DFT results

In the lab, CsCdCl3 (P63/mmc) shows an optical gap of 4.75 eV (optical absorption).
Q: What does B3PW91 give for cubic caesium cadmium chloride?
A: The calculated Eg is 3.3 eV.

In experiments on YNi2 (Fd-3m), the volume is 15.26 Å³/atom (diffraction).
Q: What does PBEsol give for YNi2 (Fd-3m)?
A: The V/N is 15 Å³ per atom.

Task: estimate the PBEsol result for In4B3Sb3As4 (R3m).
Answer: crystal density 6.062 g/cm^3, ⟨dNN⟩ 2.366 Å, a-axis length 3.669 Å, cell parameter along the c axis 81.54 Å and mean distance d_avg of the 4 nearest atoms from the B site 2.196 Å

Task: estimate the r2SCAN result for Mo2Al (P63/mmc).
Answer: c-axis resistivity scaling figure of merit (ρ0λ) 10.13 10⁻¹⁶ Ω m²

Task: estimate the PBEsol result for Ni2AgAu (P2/m).
Answer: V/N 14 Å³ per atom

Task: estimate the optPBE-vdW result for Zr3Cu3SiGe2 (P-62m).
Answer: ΔEf -0.5 eV per atom

Q: What does MACE-MPA-0 (machine-learned potential) give for SnSiO4 (Cmmm) (+1% biaxial strain in the (010) plane)?
A: The total energy per atom referenced to zero strain is 4.257 meV per atom and the average in-plane normal stress (+ tensile, − compressive) is 6.525 GPa.

Q: What does OFR2 give for La2Au4ZnCd3 (C222)?
A: The electronic density of states near the Fermi level (within about 0.4 eV) is 0.529 states/eV per atom.

As measured, Mn2Sn (P63/mmc) has a volume of 15.23 Å³/atom (diffraction).
Task: estimate the MS-B86bl result for Mn2Sn (P4/nmm) (remark: doubtful).
Answer: V/N 17 Å³ per atom

Task: estimate the HSE12 result for Sr2CuS3 (Immm).
Answer: calculated Eg 0.0 eV

Task: estimate the r2SCAN result for B7N4P3 (I-4m2) (under 1.5 GPa).
Answer: calculated smallest direct gap 1.052 eV

Q: What does LDA give for B2 TiRu (Pm-3m)?
A: The electronic density of states near the Fermi level (within about 0.4 eV) is 0.297 states/eV per atom.

Q: What does r2SCAN give for Mg2TeS (Cm)?
A: The ΔEf is -1.3 eV per atom.

Q: What does r2SCAN+rVV10 give for Pt3Se4TeS (Cm)?
A: The V/N is 21 Å³ per atom.

Task: estimate the BEEF-vdW result for La2Ag2Al (Immm).
Answer: ΔEf -0.3 eV per atom

Task: estimate the SevenNet-l3i5 (machine-learned potential) result for Ir2Co4AlGa5 (I4/mmm).
Answer: V/N 13 Å³ per atom

Task: estimate the SevenNet-l3i5 (machine-learned potential) result for In4AlN5 (Imm2) (remark: without LO-TO splitting).
Answer: highest Γ-point phonon frequency 655 cm^-1

Task: estimate the HISS result for MnCr2Se4 (P-1) ((001) in-plane biaxial strain of -2%) (remark: doubtful).
Answer: net magnetic moment μ 0.0 μ_B/atom

Task: estimate the LAK result for anti-ReO3 cuprous nitride ((001) in-plane biaxial strain of +1.5%).
Answer: total energy per atom referenced to zero strain 3.397 meV per atom and average in-plane normal stress (+ tensile, − compressive) 2.908 GPa

Task: estimate the r2SCAN result for Pb5Sb2OTe (P4/mmm).
Answer: electronic density of states near the Fermi level (within about 0.2 eV) 0.111 states/eV per atom

Q: What does HSE06 give for LaTaNbPt2 (I-4m2)?
A: The calculated Eg is 0.0 eV.

Task: estimate the mBEEF result for Li3Ti3Ir3Sn2Si (Imm2) (remark: doubtful).
Answer: hole effective mass mh* harmonically averaged over directions 0.799 m₀

Task: estimate the r2SCAN result for VNi5 (C2/m).
Answer: ΔEf -0.1 eV per atom

Q: What does vdW-DF-cx give for ZrMoTiTe6 (R3)?
A: The net magnetic moment μ is 0.1 μ_B/atom.

Q: What does HSE06 give for Sc2N (P63mc) (+3.6% biaxial strain in the (11-20) plane)?
A: The frequency of the lowest Γ-point optical mode (negative values denote imaginary frequencies) is 51.35 cm^-1.

In experiments on unstrained BaAg2SiS4 (I-42m), the smallest direct gap is 2.7 eV (powder, diffuse reflectance).
Task: estimate the PBEsol result for BaAg2SiS4 (I222) (constrained to the BaAg2SiSe4 lattice).
Answer: calculated smallest direct gap 1.298 eV

Q: What does HSE06 give for ZrGa2Al (P4/mmm)?
A: The ΔEf is -0.5 eV per atom.

Task: estimate the HSE06 result for Ti2InB6 (R-3m).
Answer: electronic density of states near the Fermi level (within about 0.2 eV) 0.154 states/eV per atom, isotropic shear modulus μ (Hill approximation) 180.0 GPa, modulus of elasticity (Hill average) 427.6 GPa, stiffness matrix element C11 550.7 GPa, stiffness matrix element C12 116.8 GPa and stiffness matrix element C13 88.18 GPa

Q: What does r2SCAN give for TaNiGe2 (P4/mmm)?
A: The ΔEf is 0.1 eV per atom.

Task: estimate the rVV10 result for MoN2F4 (P-1) (uniaxially strained by -0.8% along [100]).
Answer: frequency of the lowest Γ-point optical mode (negative values denote imaginary frequencies) 29.72 cm^-1

Task: estimate the LDA result for GeSi3 (P-4m2) (under 2 GPa).
Answer: calculated Eg 0.2 eV

Q: What does LDA give for MgCd3Se2Te2 (Amm2)?
A: The hole effective mass mh* harmonically averaged over directions is 0.182 m₀.